Computed values

Zr6FeTe2 (P31m, no. 157), Br-for-Te substitution, sublattice concentration 1/6; DFT-PBEsol; density of states within about 0.4 eV of the Fermi energy 0.858 states/eV per atom
SiGeO4 (Cmmm, no. 65), neutral Si-on-Ge antisite defect, 24-atom supercell at -2.25% (001) epitaxial strain ({001} in tetragonal indexing), pure-element chemical potentials; DFT-PBEsol (remark: doubtful); E_f -3.21 eV
Mo2WO9 (P-3m1, no. 164); DFT-PBEsol; calculated density 5.276 g/cc; mean nearest-neighbor separation 1.895 angstrom; length of lattice vector a 5.364 angstrom; lattice parameter c 6.566 angstrom; average distance from W to its 6 nearest neighbors 1.900 angstrom; average distance from Mo to its 6 nearest neighbors 1.894 angstrom
alpha-quartz SiO2(0001) surface, film thickness 9.1 Å; HSE06@PBE; calculated lowest direct bandgap 5.681 eV; vs experiment: bulk SiO2 (P42/mnm): optical gap = 8.75 eV (single crystal, 290 K, optical absorption threshold)
GeSi2N4 (Cc, no. 9); DFT-PBEsol; calculated maximum gap around the Fermi energy 3.388 eV; calculated energy separation between the highest filled and lowest empty states 3.388 eV
C54-TiSi2(001) surface, film thickness 12.7 Å; DFT (r2SCAN); surface energy γ 2.02 J m⁻²
ZrNCl, S-for-Cl substitution in a sheet, sublattice concentration 1/8; DFT-PBEsol (remark: doubtful); work function 7.02 eV
Ga2TeSe (P3m1, no. 156), 2D form, 4-layer slab; PBE+D3(BJ); calculated lowest direct bandgap 0.697 eV; vs experiment: GaTe0.5Se0.5 (alloy, monoclinic, C2/m): band gap = 1.8 eV (nanostructure, photoluminescence)
VSnSe4 (P2/m, no. 10), Br-for-Se substitution (next to 2 Sn and 1 V), 25% Br substitution; DFT (LDA); density of states within about 0.4 eV of the Fermi energy 0.590 states/eV per atom
scheelite-type CaZnF4; DFT-PBE; length of lattice vector a 5.351 angstrom; lattice parameter c 11.22 angstrom; calculated density 3.750 g/cc; mean nearest-neighbor separation 2.025 angstrom; minimum nearest-neighbour distance 1.958 angstrom; vs experiment: a = 5.323, c = 11.012 Å (scheelite type)
AlN, slab model of the (11-20) surface, ≈8 Å thick, Al → Ga substitution at the outermost Al sites; DFT-PBE; calculated bandgap 2.29 eV
InAlGa2O6 (R3, no. 146); DFT-PBE; calculated bandgap 2.70 eV